Computed values

DFT-PBEsol predicts that Cs2SnGeBr3Cl3 (Pmmm) (+3% biaxial strain in the (001) plane) has a V/N of 34.7 Å³/atom.
SevenNet-0 (machine-learned potential) gives barium zirconate (I4/mcm, No. 140) (uniaxial strain ∥ [001]: -0.5%) (remark: without LO-TO splitting) a highest Γ-point phonon frequency of 782 cm⁻¹. As measured, unstrained BaZrO3 (cubic perovskite, Pm-3m) has a highest zone-centre phonon of 516 cm⁻¹ (single crystal, infrared reflectivity with Kramers-Kronig analysis).
DFT-PBE gives TaNbCN (Pm, No. 6) a near-Fermi-level density of states (DOS, window half-width ≈ 0.2 eV) of 0.593 states/eV per atom.
MACE-MPA-0 (machine-learned potential) gives InGaPAs (R3m) (remark: without LO-TO splitting) a highest Γ-point phonon frequency of 328 cm⁻¹.
DFT-PBE gives K2ReCl3Br3 (R3m, No. 160) (under +4.5% shear between [0001] and [1-100]) (remark: doubtful) a theoretical bandgap of 0.95 eV.
DFT-PBE predicts that Pb2ScTaS6 (C2/m, No. 12) (uniaxial strain ∥ [100]: +0.5%) has a lattice parameter a of 11.85 angstrom, a b lattice parameter of 6.915 angstrom, a cell parameter along the c axis of 6.990 angstrom, a crystal density of 5.962 g/cm3, an average nearest-neighbor distance of 2.557 angstrom and a shortest S–X distance (X in the first shell) of 2.429 angstrom.
HSE06@PBE predicts that CaSrSn2O6 (P4/mmm, No. 123) has a theoretical Eg^dir of 4.234 eV.
r2SCAN+rVV10 predicts that lead zirconate (P4mm, No. 99) ((001) biaxial strain, ε = +2%) has an electron effective mass of 0.34 m0.